Simulation summary

Within DFT (r2SCAN), Zr2V3Si4 in P21/c is found to have an elastic stiffness constant C44 of 117 GPa, an elastic stiffness constant C55 of 116 GPa, an elastic stiffness constant C66 of 144 GPa, an elastic stiffness constant C15 of -6.4 GPa, an elastic stiffness constant C25 of -3.4 GPa and an elastic stiffness constant C35 of 3.2 GPa.
Within DFT (r2SCAN), Zr3Rh4Ge2Si2 in Immm is found to have a real dielectric function ε1(633 nm) of 7.0 and an imaginary dielectric function ε2(633 nm) of 23.
CrPSe3S in C2/m was studied in r2SCAN+rVV10, where its average spin moment ms per Cr site including the moments it induces equals 3 μB.
Within r2SCAN+rVV10 shifted to the HSE06 gap, K2LiInP2 in Ibam is found to have a n (E ∥ a, λ = 589 nm) of 2.94, a RI at 589 nm (along b) of 2.80 and a refractive index along the c axis at 589 nm of 3.03.
Within DFT (r2SCAN), CaAg2Zn in Cmcm is found to have a real dielectric function ε1(633 nm) of -17 and an imaginary dielectric function ε2(633 nm) of 9.7.
Within DFT (r2SCAN), Co2HfGe in Fm-3m is found to have a magnetic moment per atom of 0.5 μB/atom.
Within r2SCAN shifted to the HSE06 gap, LiBaF3 in Pm-3m is found to have a direct absorption edge (α = 10 μm⁻¹) of 9.97 eV, an α at 589 nm (direct transitions only) of 0.00 per μm and an ideal solar cell efficiency for a 0.5 μm thick absorber with direct absorption only of 0.0 %.
Within r2SCAN+rVV10 shifted to the HSE06 gap, Hg2SnBr6 in P-1 is found to have a calculated absorption onset relative to the band gap of 0.24 eV, a direct absorption edge (α = 10 μm⁻¹) of 2.81 eV, an α at 589 nm (direct transitions only) of 0.00 per μm and an ideal solar cell efficiency for a 0.5 μm thick absorber with direct absorption only of 8.4 %.
PtTi2Te6 in P-31m was studied in r2SCAN+rVV10, where its ε2 at 0.5 eV excluding the intraband (Drude) term equals 29, its ε2 at 0.75 eV excluding the intraband (Drude) term equals 20, its ε2 at 1 eV excluding the intraband (Drude) term equals 15, its ε2 at 1.25 eV excluding the intraband (Drude) term equals 16, its ε2 at 1.5 eV excluding the intraband (Drude) term equals 12 and its ε2 at 2 eV excluding the intraband (Drude) term equals 11.
YZr2Al in Cmcm was studied in DFT (r2SCAN), where its σ_abs/V for a small spherical nanoparticle in water at λ = 400–700 nm equals 19 μm²/μm³ and its σ_abs/V for a small spherical nanoparticle in water at λ = 700–1350 nm equals 5.6 μm²/μm³.
CaZnVF6 in P-31c was studied in r2SCAN+U, where its energy above hull (E_hull) equals 27 meV per atom and its theoretical density equals 3.76 g/cm³.
MgPd4Pt4 in I4/mmm was studied in DFT (r2SCAN), where its K0 equals 202 GPa.
VMo4 in C2/m was studied in DFT (r2SCAN), where its avg. Bader vol. (V) equals 11.1 Å3 and its avg. Bader vol. (Mo) equals 16.2 Å3.
merwinite (Ca3MgSi2O8) was studied in DFT (r2SCAN), where its average electron effective mass equals 0.49 m0.
alpha-Bi2Ti4O11 was studied in DFT (r2SCAN), where its elastic stiffness constant C11 equals 208 GPa, its elastic stiffness constant C12 equals 90.2 GPa, its elastic stiffness constant C13 equals 71.7 GPa, its elastic stiffness constant C22 equals 254 GPa, its elastic stiffness constant C23 equals 84.0 GPa and its elastic stiffness constant C33 equals 191 GPa.
Within DFT (r2SCAN), Rb2CdSiO4 in C222_1 is found to have a cell volume per atom of 16 Å3/atom. In the lab, Rb2CdSiO4 (C2221) shows a volume of 16.46 Å³/atom (diffraction).